Crystal & Space group & System & Functional & Cell volume per atom [Å³ per atom] & measured \\
\hline
double perovskite barium yttrium niobate & - & under biaxial strain of -0.75% in the (001) plane & PET-MAD-S 1.6 (machine-learned potential) & 14.9 & unstrained Ba2YNbO6 (Fm-3m): volume 14.99 Å³/atom (diffraction) \\
MgSnO$_2$ & P4/nmm, no. 129 & - & PBE+D3(BJ) & 14.5 & - \\
In2TeSe & P3m1 & - & DFT-LDA & 30.5 & - \\
ordered LaPd$_2$Ga$_{1.5}$Al$_{1.5}$ & P6/mmm, no. 191 & under biaxial strain of +1% in the (10$\bar{1}$0) plane & GGA-PBE & 19.2 & - \\
CoNi$_3$GeSi$_3$ & Pm, no. 6 & - & r2SCAN meta-GGA & 12.1 & - \\
MgCdZn$_4$O$_6$ & P2/m, no. 10 & - & GGA-PBE & 10.7 & - \\
Co2Ni3Cu3 & P4mm & -1% biaxial strain in the (110) plane & GGA-PBEsol & 10.6 & - \\
elemental antimony & Pm$\bar{3}$m, no. 221 & - & LAK & 31.5 & volume 31.55 Å³/atom (diffraction) \\
wurtzite mercury(II) telluride & - & - & GGA-PBE & 36.8 & HgTe (F-43m): volume 34.01 Å³/atom (diffraction) \\
NbRuCoAl & P4mm, no. 99 & - & GGA-PBE & 14.0 & - \\
B1 lutetium monosulfide & - & - & r2SCAN meta-GGA & 19.2 & volume 19.21 Å³/atom (diffraction) \\
Y3TaO7 & Cmcm & +1% biaxial strain in the (001) plane & PET-OMat-S (machine-learned potential) & 13.6 & unstrained Y3TaO7 (C2221): volume 13.17 Å³/atom (diffraction) \\